Within DFT-LDA, PrH3O3 in P63/m is found to have a magnetic moment of 0.3 μB/atom.

Hg₆SSe₄Te in P3m1 was studied in DFT (PBE), where its min. optical phonon freq. at Γ (imag. as negative) equals 15.20 cm⁻¹.

Within DFT (PBE), WSi₃O₈ in Cmmm is found to have a density of states N(E) averaged over approximately E_F ± 0.4 eV of 0.324 states/eV per atom.

Experimentally, SnSe (Pnma) has a formation enthalpy of -21.7 kcal/mol (298 K, hot-zone calorimetry). rock-salt stannous selenide in Fm3̄m was studied in PW91, where its enthalpy of formation equals -0.4 eV per atom.

Within DFT (PBEsol), Pt₆CoNiSi₈ in Cm (+2% (001) biaxial strain) is found to have a length of lattice vector a of 11.98 Å, a lattice constant b of 7.213 Å, a lattice constant c of 5.336 Å, a mass density of 10.90 g/cm3, a mean NN distance of 2.367 Å and a d_min(Si–first shell) of 2.321 Å.

In experiments on SrZn2Sb2 (P-3m1) at ambient pressure, the volume is 27.06 Å³/atom (diffraction). Within DFT (PBEsol), SrZn₂Sb₂ in P3̄m1 (at p = 8 GPa) is found to have a volume per atom of 23 A^3/atom.

Ir₅Ni₃Ge₄ in Pmm2 was studied in SevenNet-l3i5 (machine-learned potential) (remark: doubtful: it relaxed to a cell whose proportions differ from the given one's by over 8%), where its volume per atom equals 14 A^3/atom.

Ba2SrTi3O9 in Pm (+0.8% biaxial strain in the (001) plane) was studied in DFT (PBE), where its length of lattice vector a equals 4.097 Å, its lattice constant b equals 3.999 Å, its lattice constant c equals 12.07 Å, its mass density equals 5.458 g/cm3, its mean NN distance equals 2.065 Å and its d_min(Sr–first shell) equals 2.652 Å.

Within r2SCAN meta-GGA, a two-dimensional (2D) nanosheet of GeSe (germanium(II) selenide) (+3% in-plane biaxial strain) is found to have a VBM depth below vacuum of 4.8 eV.

LaTiO₃ (lanthanum titanium trioxide) in P3m1 was studied in DFT (PBE), where its enthalpy of formation equals -2.9 eV per atom.

In the lab, LiBiO2 (Ibam) shows a volume of 14.51 Å³/atom (diffraction). LiBiO₂ in R3̄m was studied in SevenNet-l3i5 (machine-learned potential), where its volume per atom equals 14 A^3/atom.

Ni₃Cu₅ in Cm (+0.75% (001) biaxial strain) was studied in MACE-MPA-0 (machine-learned potential), where its volume per atom equals 12 A^3/atom.

Within DFT-LDA, CeZrNi₄ in F4̄3m (+1% axial strain in the [111] direction) is found to have a density of states N(E) averaged over approximately E_F ± 0.2 eV of 1.486 states/eV per atom, a strain energy of 0.750 meV/atom and a uniaxial stress σ (positive in tension) of 1.839 GPa.

TaPtS₂Se₂ in C2/m was studied in rVV10, where its volume per atom equals 22 A^3/atom.

Within MACE-MPA-0 (machine-learned potential), ordered Mg₀.₅Zn₀.₅O in Pm (+2.25% shear, axes [001] and [010]) is found to have a strain energy of 0.758 meV/atom and a shearing stress (τ) of 0.876 GPa.

Within HSE06@PBE, KInS₂ in R3̄m (+1.5% (0001) biaxial strain) is found to have a theoretical bandgap of 2.8 eV.